| Compound | Space group | System | expt. | Theory | Remark | Result |
|---|---|---|---|---|---|---|
| Al3AsSb2 | P63mc | neutral Al-on-As antisite, 48-atom cell | - | PBEsol+SOC | doubtful: the moment doesn't fit the electron count, so bands are partly filled on this k-mesh | total spin moment per cell 1.532 μB; largest atomic spin magnetic moment 0.104 μB; largest magnitude of the atomic orbital moment μL 0.002 μB |
| tetragonal Fe2B | I4/mcm | - | ordered moment = 1.9 μB (tetragonal CuAl2-type, for Fe) | DFT-r2SCAN | - | total spin moment per cell 37.04 μB; largest atomic spin magnetic moment 2.495 μB |